DFT results

Formula  Symmetry  System  Functional  Atomic volume [Å^3/atom]  experiment
Ag2HgGeS2Te2  C2  -1.5% uniaxial strain along [010]  DFT (r2SCAN)  27.0  -
PdNiPt8  P4/m  under biaxial strain of -0.8% in the (001) plane  DFT (r2SCAN)  14.8  -
Ca2Nb2O7  C2/m  -  DFT (r2SCAN)  16.0  Ca2Nb2O7 (Pna21): volume = 12.73 Å³/atom (293 K, diffraction)
CuRuO3  Pmmm  -  r2SCAN+rVV10  11.0  -